Computed values

According to DFT-r2SCAN, KRb3I4 (space group Cmmm) (-1% isotropic strain within the (001) plane) (remark: without LO-TO splitting) has a highest-frequency Γ mode without LO–TO splitting of 104 cm-1. At the PET-OMAD-S (machine-learned potential) level, Pt2Rb4S2TeSe (space group Cm) (remark: without LO-TO splitting) shows a highest-frequency Γ mode without LO–TO splitting of 304 cm-1. According to DFT-PBEsol, GaRbBr6 (space group P1) (remark: without LO-TO splitting) has a highest-frequency Γ mode without LO–TO splitting of 277 cm-1. At the DFT-r2SCAN level, Ca5Sr3As4 (space group C2) (shear strain of +2.25% between the [010] and [001] directions) (remark: without LO-TO splitting) shows a highest-frequency Γ mode without LO–TO splitting of 226 cm-1. At the DFT-r2SCAN level, NaLiCu2Br4 (space group I222) (remark: doubtful: it relaxed to a cell whose proportions differ from the given one's by over 8%; without LO-TO splitting) shows a highest-frequency Γ mode without LO–TO splitting of 314 cm-1. At the EAM (force field) level, Ti2TaAl3 (space group P2/m) (remark: doubtful: it relaxed to a cell whose proportions differ from the given one's by over 8%; without LO-TO splitting) shows a highest-frequency Γ mode without LO–TO splitting of 269 cm-1. According to EAM (force field), Ag3Pt (space group Pm-3m) (ε = +3% along [111], all other strain components zero) (remark: without LO-TO splitting) has a highest-frequency Γ mode without LO–TO splitting of 187 cm-1. At the DFT-PBEsol level, Au2BaSiTe3Se (space group P1) (+1.6% strain applied along the [100] axis) (remark: without LO-TO splitting) shows a highest-frequency Γ mode without LO–TO splitting of 373 cm-1. According to DFT-PBEsol, Sn3Sc3Sr2BaH3 (space group R32) (remark: without LO-TO splitting) has a highest-frequency Γ mode without LO–TO splitting of 916 cm-1. According to DFT-PBEsol, Ga5N4As (space group I-4m2) (on the lattice of Al5N4As) (remark: without LO-TO splitting) has a highest-frequency Γ mode without LO–TO splitting of 674 cm-1. According to DFT-r2SCAN, KLaPbSeTe2 (space group Cmcm) (in the unit cell of PbLaAgSeTe2) (remark: without LO-TO splitting) has a highest-frequency Γ mode without LO–TO splitting of 225 cm-1. According to DFT-HSE06, GaMnGe (space group P4/nmm) (ε = -2.4% along [100], all other strain components zero) (remark: doubtful; without LO-TO splitting) has a highest-frequency Γ mode without LO–TO splitting of 249 cm-1. At the DFT-PBEsol level, ZnMgSeTe (space group R3m) (+1.6% (0001) biaxial strain, out-of-plane dimension fixed) (remark: without LO-TO splitting) shows a highest-frequency Γ mode without LO–TO splitting of 256 cm-1. At the DFT-r2SCAN level, Al2GaBN4 (space group I-42m) (3 GPa) (remark: without LO-TO splitting) shows a highest-frequency Γ mode without LO–TO splitting of 821 cm-1. According to PET-OMAD-S (machine-learned potential), AgPtTi6 (space group Pm-3) (remark: without LO-TO splitting) has a highest-frequency Γ mode without LO–TO splitting of 283 cm-1. According to rVV10, SiCl4 (space group I-42m) (in the unit cell of SiBr4) (remark: without LO-TO splitting) has a highest-frequency Γ mode without LO–TO splitting of 554 cm-1. According to PET-MAD-S 1.6 (machine-learned potential), YTi2N3 (space group I4/mmm) (on the lattice of YZr2N3) (remark: without LO-TO splitting) has a highest-frequency Γ mode without LO–TO splitting of 559 cm-1. At the PET-OMAD-S (machine-learned potential) level, Ag2Te (space group P212121) (remark: without LO-TO splitting) shows a highest-frequency Γ mode without LO–TO splitting of 168 cm-1. At the DFT (LDA) level, half-Heusler IrTiAs (2 GPa) (remark: without LO-TO splitting) shows a highest-frequency Γ mode without LO–TO splitting of 261 cm-1. At the DFT-r2SCAN level, TaCo2P2 (space group P-3m1) (remark: without LO-TO splitting) shows a highest-frequency Γ mode without LO–TO splitting of 440 cm-1. At the rVV10 level, YTeBr (space group Pmmn) (+2% biaxial strain in the (001) plane, other dimensions held) (remark: without LO-TO splitting) shows a highest-frequency Γ mode without LO–TO splitting of 183 cm-1. According to DFT-PBEsol, chalcopyrite AgAlS2 (space group I-42d) (remark: without LO-TO splitting) has a highest-frequency Γ mode without LO–TO splitting of 435 cm-1. According to PET-OMat-S (machine-learned potential), zinc-blende GaSb (space group F-43m) (+1% biaxial strain in the (001) plane) (remark: without LO-TO splitting) has a highest-frequency Γ mode without LO–TO splitting of 209 cm-1. As measured, unstrained GaSb (zinc blende, F-43m) has a highest zone-centre phonon of 225.6 cm⁻¹ (Raman scattering). At the MACE-MPA-0 (machine-learned potential) level, InGa3P2Sb2 (space group C2) (remark: without LO-TO splitting) shows a highest-frequency Γ mode without LO–TO splitting of 331 cm-1. According to DFT-PBEsol, TaLaCa2O6 (space group C2/m) (remark: without LO-TO splitting) has a highest-frequency Γ mode without LO–TO splitting of 764 cm-1. According to DFT-r2SCAN, NbRbSe3 (space group Cmc21) (-1% isotropic strain within the (001) plane) (remark: without LO-TO splitting) has a highest-frequency Γ mode without LO–TO splitting of 326 cm-1. At the DFT-r2SCAN level, AlGa2InAs4 (space group R3m) (remark: without LO-TO splitting) shows a highest-frequency Γ mode without LO–TO splitting of 371 cm-1. At the DFT-PBEsol level, NiNbSi2 (space group P4/nmm) (remark: without LO-TO splitting) shows a highest-frequency Γ mode without LO–TO splitting of 393 cm-1. According to DFT-HSE06, V4WRu (space group Cmmm) (remark: without LO-TO splitting) has a highest-frequency Γ mode without LO–TO splitting of 356 cm-1. According to DFT (LDA), MoGe (space group P4/nmm) (remark: doubtful: the smearing may have much effect on the result; without LO-TO splitting) has a highest-frequency Γ mode without LO–TO splitting of 253 cm-1. At the MEAM (force field) level, rock-salt NbC (+2.25% strain applied along the [111] axis) (remark: without LO-TO splitting) shows a highest-frequency Γ mode without LO–TO splitting of 534 cm-1. In experiments on unstrained NbC (Fm-3m), the zone-centre TO phonon is 17 THz (zone-centre optical mode, TO and LO not distinguished). At the PET-OMat-S (machine-learned potential) level, BaCu3O4 (space group Cmmm) (+3% biaxial strain in the (010) plane, other dimensions held) (remark: without LO-TO splitting) shows a highest-frequency Γ mode without LO–TO splitting of 486 cm-1.